Computed values

Fe11Si (space group Cmmm), at 3 GPa | PBEsol | volume 10.7 Å³/atom
MgPt₈ (space group I4/mmm, no. 139) | r²SCAN | volume 15.2 Å³/atom
TaNi₇ (space group P-6m2, no. 187) | r²SCAN | volume 11.3 Å³/atom
Rb₂TiWN₄ (space group I-4, no. 82) | PET-OMat-S (machine-learned potential) | volume 19.2 Å³/atom
TaNb₃P₈ (space group P1, no. 1), ε_biax = +1.2% in the (001) plane | PET-OMAD-S+D3(BJ) (machine-learned potential) | volume 15.3 Å³/atom
Ta₈Co (space group I4/mmm, no. 139), ε_biax = -1% in the (001) plane | PBEsol | volume 16.6 Å³/atom
SrHfS3 (space group Cmcm) | PBEsol | volume 22.9 Å³/atom
HfRh2Al5 (space group Cm) | HSE06 | volume 15.7 Å³/atom
YAlCu₂O₂Se₂ (space group P4mm, no. 99) | r²SCAN | volume 15.3 Å³/atom
LuZrNO₂ (space group Imma, no. 74) | MACE-MPA-0 (machine-learned potential) | volume 13.2 Å³/atom
CaRhCoSnSi (space group Imm2, no. 44) | r²SCAN | volume 18.2 Å³/atom
KSmS₂ (space group R-3m, no. 166) | MACE-MPA-0 (machine-learned potential) | volume 27.5 Å³/atom; vs observed: volume = 26.78 Å³/atom (293 K, diffraction)
simple cubic BaBiO₃, under 6 GPa | r²SCAN | volume 16.0 Å³/atom; vs observed: BaBiO3 (C2/m) at ambient pressure: volume = 16.42 Å³/atom (diffraction)
IrPtAg₂Al₄ (space group P4mm, no. 99) | MACE-MPA-0 (machine-learned potential) | volume 15.3 Å³/atom
GaAlSe₂ (space group P-6m2, no. 187) | MACE-MPA-0+D3(BJ) (machine-learned potential) | volume 24.7 Å³/atom
WAlO₄ (space group Immm, no. 71), under 5 GPa | r²SCAN | volume 10.0 Å³/atom; vs observed: WAlO4 (C2/m) at ambient pressure: volume = 9.78 Å³/atom (diffraction)
Pd6Cu2B (space group Fm-3m) | MACE-MPA-0 (machine-learned potential) | volume 14.1 Å³/atom
Ge₆SSe₄Te (space group Cm, no. 8), under 4.5 GPa | PBEsol | volume 20.6 Å³/atom
W₄MoN₅ (space group P-6m2, no. 187), ε_biax = -0.5% in the (11-20) plane | PBEsol | volume 10.0 Å³/atom
RbCl₂ (space group I4/mmm, no. 139), ε_biax = +1.5% in the (110) plane | r²SCAN | volume 36.4 Å³/atom
Pt₆Al (space group R-3, no. 148) | EAM (force field) | volume 15.7 Å³/atom
Mo2NbW5 (space group Cmmm) | PET-MAD-S 1.6 (machine-learned potential) | volume 16.1 Å³/atom
BeZn₃S₃Se (space group P3m1, no. 156) | LDA | volume 18.0 Å³/atom
Ta₅CrMn₆ (space group Immm, no. 71) | PBEsol | volume 13.5 Å³/atom